Hf2TiSiC4 (space group P3m1, no. 156) by vdW-DF3-opt1 => electron effective mass 0.50 electron masses
GeHfO3 (space group R3m) by r²SCAN => electron effective mass 0.65 electron masses
ordered Mg0.2Cd0.4Hg0.4S (space group I-4m2, no. 119) by LDA => electron effective mass 0.09 electron masses
ordered In0.2Al0.8P0.8As0.2 (space group R3m, no. 160) by PBEsol => electron effective mass 0.33 electron masses
Mg2Zn3Se4Te (space group R3m) by r²SCAN => electron effective mass 0.15 electron masses
La3ScAl4O12 (space group Im-3m) by r²SCAN => electron effective mass 0.96 electron masses
AsNbO4 (space group P-1, no. 2) by MS-B86bl => electron effective mass 2.17 electron masses
Ba4BiI5 (space group Immm, no. 71) by PBEsol => electron effective mass 0.39 electron masses
In2Ga4Te5Se (space group Cm, no. 8), nanosheet, 1 layer by r²SCAN+D3(BJ) => electron effective mass 0.26 electron masses
ordered Cd0.25Zn0.75S0.25Te0.75 (space group Amm2, no. 38) by PBEsol => electron effective mass 0.10 electron masses
ordered ReS0.5Te1.5 (space group P-1, no. 2) by r²SCAN+D3(BJ)-ATM => electron effective mass 1.02 electron masses
Zn3Sn5O8 (space group P4mm, no. 99) by rVV10 => electron effective mass 0.85 electron masses
MgZn5Se4Te2 (space group P31m) by GLLB-SC => electron effective mass 0.14 electron masses
AgAuCdO4 (space group P-1, no. 2) by PBEsol (remark: doubtful) => electron effective mass 1.24 electron masses
Zr3Pd4Sb2As2 (space group I-42m, no. 121) by r²SCAN => electron effective mass 0.29 electron masses
ordered CsNa0.5Li0.5Te0.5Se0.5 (space group I212121, no. 24) by PBEsol => electron effective mass 0.24 electron masses
InGaBP3 (space group Cm, no. 8) by LDA => electron effective mass 0.34 electron masses
KTlCl2 (space group R3m, no. 160) by LDA => electron effective mass 0.44 electron masses
Cd4O2SeS (space group I-4, no. 82) by r²SCAN => electron effective mass 0.08 electron masses
TaV3O10 (space group P1, no. 1) by vdW-DF (remark: doubtful) => electron effective mass 3.28 electron masses
Bi2Sb4S4Te5 (space group Cm, no. 8) by HSE06+D3(BJ) => electron effective mass 0.15 electron masses
NbSeSI2 (space group P-1, no. 2), nanosheet, 2 layers by r²SCAN+D3(BJ) => electron effective mass 0.96 electron masses
Cs2SeO3 (space group P-3m1) by PBEsol (remark: doubtful) => electron effective mass 2.15 electron masses
Ca3GeN3 (space group R-3) by PBEsol => electron effective mass 0.91 electron masses
CdGa2SnO6 (space group C2/c, no. 15) by r²SCAN-L => electron effective mass 0.27 electron masses
bismuthinite (bismuth sulfide) (space group Pnma, no. 62) by rev-vdW-DF2 => electron effective mass 0.51 electron masses; vs measured: electron mass 0.76 m_e (polycrystal, 3.4e+19 carriers per cm³, 295 K)
Ca2PbI6 (space group P-31m, no. 162) by LDA => electron effective mass 0.88 electron masses
Ba2Ta2O7 (space group C2/m, no. 12) by LDA => electron effective mass 0.53 electron masses
Ge4Sn2STe5 (space group Cm, no. 8) by HSE06 (remark: doubtful: the cells may differ in a second way, such as a distortion that only some of them made, so their differences needn't come from the stated change) => electron effective mass 0.16 electron masses
ordered Cs0.5Li0.5I (space group P4/nmm, no. 129) by r²SCAN => electron effective mass 0.45 electron masses
ordered CsPbI1.75Cl1.25 (space group Pm, no. 6) by PBEsol => electron effective mass 0.77 electron masses
CaPS3 (space group R-3, no. 148), nanosheet, 3 layers by rVV10 => electron effective mass 0.78 electron masses